MnAl3N (P4/mmm) | DFT (PBEsol) | net magnetization 0.53 μB/atom
BiSbSe3 (R3m, #160) | DFT-LDA | average volume per atom 25.3 Å^3/atom
ordered Ge0.125Si0.875 (P-43m, #215), biaxially strained by -1.5% in the (001) plane | PET-OMat-S (machine-learned potential) | strain energy 4.636 meV per atom | average in-plane stress (σ_xx + σ_yy)/2 (tensile > 0) -2.470 GPa
PbGeSSe (Pmc21), -1.5% biaxial strain in the (010) plane | DFT (PBEsol) | strain energy 2.577 meV per atom | average in-plane stress (σ_xx + σ_yy)/2 (tensile > 0) -1.119 GPa | directionally averaged hole effective mass (harmonic mean) 2.824 m0
Y2InGaN4 (R3m, #160) | DFT (PBEsol) | ρ_calc 6.868 g/cm^3 | mean NN distance 2.306 Å | cell parameter a 3.324 Å | cell parameter along the c axis 31.71 Å | mean bond length between the In site and its 6 nearest neighbours 2.347 Å
NbTi3O8 (C2/m, #12), biaxially strained by -2% in the (001) plane | GFN1-xTB (tight binding) | DOS within ~0.4 eV of E_F 0.387 states/eV per atom | strain energy 5.313 meV per atom | average in-plane stress (σ_xx + σ_yy)/2 (tensile > 0) -4.710 GPa
Sr3HfMn2O9 (P4mm, #99), biaxially strained by -1.5% in the (001) plane | DFT (PBEsol) | net magnetization 0.01 μB/atom
HgCd3S2Se2 (P3m1, #156), biaxially strained by +2% in the (0001) plane | DFT (PBEsol) (remark: doubtful: the gap is so narrow that the bands may be inverted) | conduction-band effective mass 0.03 m0
Cu6Al5 (C2/c, #15), biaxially strained by +1% in the (001) plane | DFT (PBEsol) | DOS within ~0.4 eV of E_F 0.338 states/eV per atom | strain energy 1.252 meV per atom | average in-plane stress (σ_xx + σ_yy)/2 (tensile > 0) 1.455 GPa
SbAsSeTe2, atomically thin sheet, in the SbScSeTe2 lattice | DFT (PBEsol) | electron affinity χ 4.31 eV
Ge2N2O (Cmc21) | DFT (PBEsol) | formation energy -0.60 eV per atom
SrAuAs (P63/mmc, #194), biaxially strained by +3% in the (10-10) plane | PET-OMat-S (machine-learned potential) | strain energy 13.78 meV per atom | average in-plane stress (σ_xx + σ_yy)/2 (tensile > 0) 2.745 GPa
Ti3VSi8 (Amm2), -0.8% biaxial strain in the (001) plane | r2SCAN meta-GGA | cell parameter a 7.056 Å | lattice parameter b 3.469 Å | cell parameter along the c axis 13.43 Å | ρ_calc 4.236 g/cm^3 | mean NN distance 2.460 Å | shortest bond length from Ti to its first coordination sphere 2.536 Å
alpha-LiAlO2 (R-3m, #166), biaxially strained by +1% in the (0001) plane | PET-OMat-S (machine-learned potential) | average volume per atom 8.4 Å^3/atom [observed: unstrained LiAlO2 (P41212): volume 10.43 Å³/atom (345 K, diffraction)]
B5AlN6 (R3, #146), ε = +2% along [0001], all other strain components zero | DFT (PBE) | mean NN distance 1.601 Å | shortest bond length from Al to its first coordination sphere 1.819 Å | maximum distance from Al to its first-shell neighbors 1.827 Å
Bi2O3 (R-3c, #167) | DFT (PBE) | ρ_calc 9.165 g/cm^3 | mean NN distance 2.290 Å | cell parameter a 6.378 Å | mean bond length between the Bi site and its 6 nearest neighbours 2.414 Å [observed: Bi2O3 (α (bismite), P21/c): density 9.371 g/cm³ (298 K, X-ray density)]
CdZn2O3 (I-4m2, #119), biaxially strained by +1.5% in the (001) plane | PET-MAD-S 1.6+D3(BJ) (machine-learned potential) | wavenumber of the lowest-lying optical phonon at the Brillouin zone centre (negative if imaginary) 81.14 cm⁻¹
MnFeCo3Ni3 (P4mm, #99) | DFT (PBE) | DOS within ~0.2 eV of E_F 1.022 states/eV per atom | spin polarization near the Fermi level -26.55 % | largest atomic spin magnetic moment 3.000 μ_B
rock salt NaCl (Fm-3m, #225) | SevenNet-0 (machine-learned potential) | average volume per atom 23.0 Å^3/atom [observed: volume 22.19 Å³/atom (diffraction)]
Y3Sc2In3N8 (Cm, #8) | WC | theoretical smallest direct gap 1.158 eV
Sb2S2Te (I4/mmm, #139) | WC (remark: doubtful: it includes the strain energy of another functional's geometry) | formation energy -0.05 eV per atom
Ga3AlP3As (Cm, #8), uniaxial strain ∥ [010]: -3% | GFN1-xTB (tight binding) | average volume per atom 22.1 Å^3/atom
PtSTe (F-43m, #216) | revPBE (remark: doubtful: it includes the strain energy of another functional's geometry) | formation energy -0.33 eV per atom
ZnSiP2 (P4/mmm, #123) | PBE+SOC | DOS within ~0.2 eV of E_F 0.392 states/eV per atom